First-principles data

Within GGA-PBEsol, Al5AsSb4 in R3m is found to have a ΔH_f of -0.15 eV/atom. Within GGA-PBEsol, NaAlF4 in Cmcm is found to have a ΔH_f of -3.35 eV/atom. Within r2SCAN+rVV10, NaLiTaNbO6 in R3 (remark: doubtful: it includes the strain energy of another functional's geometry) is found to have a ΔH_f of -2.80 eV/atom. Within MACE-MPA-0 (machine-learned potential), Be3Y2As4 in P-6m2 is found to have a ΔH_f of -0.55 eV/atom. YScInN3 in Amm2 was studied in r2SCAN meta-GGA, where its ΔH_f equals -1.28 eV/atom. Within GGA-PBEsol, Sc2Ga3AlN6 in P3m1 is found to have a ΔH_f of -0.98 eV/atom. Within r2SCAN+rVV10, Ca3SSe2 in P-6m2 (remark: doubtful: it includes the strain energy of another functional's geometry) is found to have a ΔH_f of -2.29 eV/atom. BaSr3Mg2P3Cl3 in Cm was studied in SevenNet-0 (machine-learned potential), where its ΔH_f equals -1.42 eV/atom. GeBi2S2Te2 in R3m was studied in r2SCAN+rVV10 (remark: doubtful: it includes the strain energy of another functional's geometry), where its ΔH_f equals -0.29 eV/atom. Within PET-OMat-S (machine-learned potential), Pt4BiSb7 in R3 is found to have a ΔH_f of -0.42 eV/atom. Within r2SCAN meta-GGA, Bi3SbTe6 in Cm (remark: doubtful: it includes the strain energy of another functional's geometry) is found to have a ΔH_f of -0.21 eV/atom. Sr2HfSnO6 in I4/m was studied in GGA-PBE, where its ΔH_f equals -2.77 eV/atom. Within PET-MAD-S 1.6 (machine-learned potential), AgCuS in Cmcm is found to have a ΔH_f of -0.18 eV/atom. Within r2SCAN+rVV10, akimotoite (MgSiO3) in R-3 (remark: doubtful: it includes the strain energy of another functional's geometry) is found to have a ΔH_f of -3.06 eV/atom. Measurements on MgSiO3 (R-3) find a formation enthalpy of -1486.6 kJ/mol (ilmenite, 298.15 K). Within PET-OMat-S (machine-learned potential), MgIn3 in I4/mmm is found to have a ΔH_f of -0.06 eV/atom. Ba2ZrTiO6 in P4mm was studied in PW91, where its ΔH_f equals -3.36 eV/atom. Within r2SCAN meta-GGA, w-BN in P63mc (remark: doubtful: it includes the strain energy of another functional's geometry) is found to have a ΔH_f of -1.34 eV/atom. In the lab, BN (P63mc) shows a formation enthalpy of -263.2 kJ/mol (powder, 298.15 K, fluorine bomb calorimetry). Within GGA-PBEsol, NaCl-type BaSe is found to have a ΔH_f of -2.03 eV/atom. In experiments on it, the formation enthalpy is -89 kcal/mol (298.15 K). Within SCAN, Pt3PdGe2Si2 in Pm (remark: doubtful: it includes the strain energy of another functional's geometry) is found to have a ΔH_f of -0.68 eV/atom. A sheet of WRe2S3Se3 was studied in GGA-PBEsol, where its ΔH_f equals -0.45 eV/atom. InAlO3 in R32 was studied in r2SCAN meta-GGA (remark: doubtful: it includes the strain energy of another functional's geometry), where its ΔH_f equals -2.46 eV/atom. Within r2SCAN meta-GGA, HfZr2W3N6 in P3 is found to have a ΔH_f of -1.18 eV/atom. tetragonal Na3SbS4 in P-421c was studied in GGA-PBE, where its ΔH_f equals -0.77 eV/atom. Ga3AlO6 in R3 was studied in PBE+rVV10L (remark: doubtful: it includes the strain energy of another functional's geometry), where its ΔH_f equals -2.20 eV/atom. Within r2SCAN meta-GGA, Ge2BiSbTeSe4 in Cm (remark: doubtful: it includes the strain energy of another functional's geometry) is found to have a ΔH_f of -0.18 eV/atom. FeCoNi in Imm2 was studied in SevenNet-0 (machine-learned potential), where its ΔH_f equals -0.04 eV/atom. Within r2SCAN meta-GGA, LaSbO4 in Cmc21 is found to have a ΔH_f of -2.57 eV/atom. Within PET-OMat-S+D3(BJ) (machine-learned potential), BiInSe3 in C2/m is found to have a ΔH_f of -0.45 eV/atom. Ga3P2As in P3m1 was studied in GGA-PBEsol, where its ΔH_f equals -0.37 eV/atom. Cu2AlBSe4 in I-4 was studied in MS2 (remark: doubtful: it includes the strain energy of another functional's geometry), where its ΔH_f equals -0.36 eV/atom. Within GGA-PBE, IrCo2Ni in P21/m is found to have a ΔH_f of 0.03 eV/atom. TaV3Nb2N6 in P-6 was studied in PET-OMat-S (machine-learned potential), where its ΔH_f equals -1.06 eV/atom.